Formula	Symmetry	System	Functional	Calculated smallest direct gap [eV]	observed
Zn3MgS4	Pm, No. 6	+2.4% uniaxial strain along [010], other dimensions held	HSE06@PBE	3.447	Zn0.75Mg0.25S (alloy, P63mc): band gap 3.95 eV (film, 300 K, optical transmission)
LiH	Fm-3m	-	AM05	2.789	-
Pb2ZrSnO6	I4/m	at 8 GPa	DFT (PBE)	2.379	-
PbSe2O5	P21/c, No. 14	-0.5% uniaxial strain along [010]	DFT (PBE)	3.261	-